Calculated properties

## hexagonal GePd6Si2 in No. 189
MACE-MPA-0 (machine-learned potential) results
elastic constant C44: 83.12 GPa
Poisson's ratio (Voigt–Reuss–Hill average): 0.382
longitudinal sound velocity v_l (polycrystalline): 4.836 km/s
transverse wave speed c_T in a polycrystalline solid: 2.115 km/s
elastic-constant Debye temperature T_D: 289.4 K

## BiSbSTe2 in R3m
SevenNet-0+D3(BJ) (machine-learned potential) results
elastic constant C44: 11.63 GPa
Poisson's ratio (Voigt–Reuss–Hill average): 0.387

## trigonal Al2AsGaSb2 in No. 156
DFT (PBEsol) results
elastic constant C44: 26.83 GPa

## CsCl-type AlCo
vdW-DF-cx results
elastic constant C44: 147.9 GPa
Poisson's ratio (Voigt–Reuss–Hill average): 0.244
longitudinal sound velocity v_l (polycrystalline): 7.277 km/s
transverse wave speed c_T in a polycrystalline solid: 4.236 km/s
elastic-constant Debye temperature T_D: 620.5 K
experiment: Debye temperature 630 K (calorimetric, adiabatic low-temperature calorimetry)

## trigonal CoMgO2 in No. 156
rigid-ion Morse (force field) results
remark: not the ground state
elastic constant C44: 39.98 GPa

## tetragonal Al6Cu2Ru in No. 139
MACE-MPA-0 (machine-learned potential) results
elastic constant C44: 51.67 GPa
Poisson's ratio (Voigt–Reuss–Hill average): 0.321
longitudinal sound velocity v_l (polycrystalline): 5.879 km/s
transverse wave speed c_T in a polycrystalline solid: 3.016 km/s
elastic-constant Debye temperature T_D: 395.0 K

## trigonal Ge2S3Sn in No. 164
SevenNet-l3i5 (machine-learned potential) results
elastic constant C44: 44.46 GPa
Poisson's ratio (Voigt–Reuss–Hill average): 0.288
longitudinal sound velocity v_l (polycrystalline): 4.616 km/s
transverse wave speed c_T in a polycrystalline solid: 2.518 km/s
elastic-constant Debye temperature T_D: 299.2 K

## rhombohedral Ag2Li4SnZn in No. 160
MACE-MPA-0 (machine-learned potential) results
elastic constant C44: 15.73 GPa
Poisson's ratio (Voigt–Reuss–Hill average): 0.286
longitudinal sound velocity v_l (polycrystalline): 3.630 km/s
transverse wave speed c_T in a polycrystalline solid: 1.986 km/s
elastic-constant Debye temperature T_D: 256.6 K

## Mg5S2Se2Te in I-4m2
PET-OMAD-S+D3(BJ) (machine-learned potential) results
elastic constant C44: 19.12 GPa

## cubic hafnium monoboride (HfB) in No. 225, same cell size and shape as HfC
DFT (PBEsol) results
remark: doubtful
elastic constant C44: 65.70 GPa

## trigonal C2SiTi in No. 156
MACE-MPA-0 (machine-learned potential) results
elastic constant C44: 52.74 GPa
Poisson's ratio (Voigt–Reuss–Hill average): 0.313
longitudinal sound velocity v_l (polycrystalline): 8.776 km/s
transverse wave speed c_T in a polycrystalline solid: 4.578 km/s
elastic-constant Debye temperature T_D: 667.9 K

## HfZr4N5 in I4/m
MACE-MPA-0 (machine-learned potential) results
elastic constant C44: 103.3 GPa
Poisson's ratio (Voigt–Reuss–Hill average): 0.285
longitudinal sound velocity v_l (polycrystalline): 7.127 km/s
transverse wave speed c_T in a polycrystalline solid: 3.909 km/s
elastic-constant Debye temperature T_D: 564.7 K

## rhombohedral ordered Sn0.3Ge0.6Si0.1 in No. 160
GFN1-xTB (tight binding) results
elastic constant C44: 23.78 GPa

## rock-salt zirconium nitride
r2SCAN meta-GGA results
elastic constant C44: 128.7 GPa
Poisson's ratio (Voigt–Reuss–Hill average): 0.246
longitudinal sound velocity v_l (polycrystalline): 8.127 km/s
transverse wave speed c_T in a polycrystalline solid: 4.714 km/s
elastic-constant Debye temperature T_D: 679.0 K
experiment: C44 138 GPa (rock salt), Poisson's ratio 0.25, Debye temperature 515 K (calorimetric, heat capacity)

## CsCl-type RuZr
r2SCAN meta-GGA results
elastic constant C44: 69.52 GPa
temperature of fusion (T_fus): 2422 K
Poisson's ratio (Voigt–Reuss–Hill average): 0.301
longitudinal sound velocity v_l (polycrystalline): 5.820 km/s
transverse wave speed c_T in a polycrystalline solid: 3.106 km/s
elastic-constant Debye temperature T_D: 399.1 K
experiment: melting point 2403 K

## rhombohedral Bi2FeO6Sc in No. 146
MACE-MPA-0 (machine-learned potential) results
elastic constant C44: 36.37 GPa
Poisson's ratio (Voigt–Reuss–Hill average): 0.324
longitudinal sound velocity v_l (polycrystalline): 4.677 km/s
transverse wave speed c_T in a polycrystalline solid: 2.387 km/s
elastic-constant Debye temperature T_D: 333.0 K